With DFT (r2SCAN), we obtain for O3 Sc1 Y1 (P6_3/mmc, No. 194) an incompressibility of 164 GPa. As measured, MgSiN2 (Pna21) has a bulk modulus of 184 GPa (powder). Calculations on MgSiN2 (P3m1) with PET-OMat-S (machine-learned potential) yield an incompressibility of 145 GPa. When unstrained Mg1 O1 (periclase, Fm-3m) is measured, the bulk modulus is 163 GPa. With SevenNet-0+D3(BJ) (machine-learned potential), we obtain for Mg1 O1 (F-43m, No. 216) (using the ZnO cell parameters) an incompressibility of 113 GPa. Calculations on L12 TiPt3 (Pm-3m) with EAM (force field) yield an incompressibility of 220 GPa. With DFT (PBEsol), we obtain for BaCd2P2 (P-3m1) an incompressibility of 58 GPa. With PET-MAD-S 1.6 (machine-learned potential), we obtain for Ba1 P1 Pd2 Sb1 (P4mm, No. 99) an incompressibility of 55 GPa. With DFT (r2SCAN), we obtain for Al1 Ge1 H1 Sr1 (P3m1, No. 156) an incompressibility of 54 GPa. Measurements on Ga1 Sb1 (zincblende, F-43m) find a bulk modulus of 56.3 GPa. Calculations on Ga1 Sb1 (P6_3/mmc, No. 194) with DFT (PBE) yield an incompressibility of 53 GPa. Calculations on Hg1 K1 Na1 Te2 (P-4m2, No. 115) with PET-OMAD-S (machine-learned potential) yield an incompressibility of 24 GPa. As measured, Al (Fm-3m) has a bulk modulus of 75 GPa (adiabatic). With PET-OMat-S (machine-learned potential), we obtain for fcc Al (initial structure: fcc) an incompressibility of 76 GPa. Calculations on B2 AlPd with PET-MAD-S 1.6 (machine-learned potential) yield an incompressibility of 149 GPa. With MACE-MPA-0 (machine-learned potential), we obtain for ordered RuGe0.5Si0.5 (P2_1, No. 4) an incompressibility of 166 GPa.